First-principles data

When cubic pyrochlore AgSbO3 is calculated with B3LYP, the V/N is 14.0 Å³/atom. In experiments on it, the volume is 13.44 Å³/atom (298 K, diffraction).
When orthorhombic CaZrO3 (Pnma) is calculated with MS2, the V/N is 12.9 Å³/atom. In the lab, it shows a volume of 12.87 Å³/atom (diffraction).
We ran HSE06 on orthorhombic Cs2ZnSn3Se8 (P2_12_12_1) (remark: it relaxed far from the starting structure) and found that its V/N is 36.3 Å³/atom. As measured, it has a volume of 32.44 Å³/atom (293 K, diffraction).
We ran HSEsol on tetragonal Pb2MnO4 (P-42_1c) and found that its V/N is 14.7 Å³/atom. In experiments on it, the volume is 14.98 Å³/atom (diffraction).
We ran r²SCAN on gray As (R-3m) (remark: it relaxed far from the starting structure) and found that its V/N is 28.5 Å³/atom. In the lab, As (R-3m) shows a volume of 21.33 Å³/atom (78 K, diffraction).
We ran r²SCAN on wolframite-type MgWO4 (P2/c) and found that its V/N is 10.9 Å³/atom. In experiments on it, the volume is 10.98 Å³/atom (diffraction).
We ran revPBE on modified-fluorite RuO2 and found that its V/N is 9.8 Å³/atom. Measurements on RuO2 (P42/mnm) find a volume of 10.46 Å³/atom (diffraction).
We ran revPBE on rock-salt YN (Fm-3m) and found that its V/N is 15.0 Å³/atom. As measured, YN (Fm-3m) has a volume of 14.50 Å³/atom (diffraction).
When tetragonal Heusler Rh2FeSn is calculated with BLYP, the V/N is 16.1 Å³/atom.
When monoclinic LiN3 (C2/m) is calculated with HSEsol, the V/N is 10.5 Å³/atom.
We ran HSEsol on cubic BaSnO3 (Pm-3m) and found that its V/N is 13.7 Å³/atom. In experiments on it, the volume is 13.87 Å³/atom (diffraction).
When rutile MnF2 is calculated with r²SCAN, the V/N is 13.0 Å³/atom. In experiments on it, the volume is 13.10 Å³/atom (diffraction).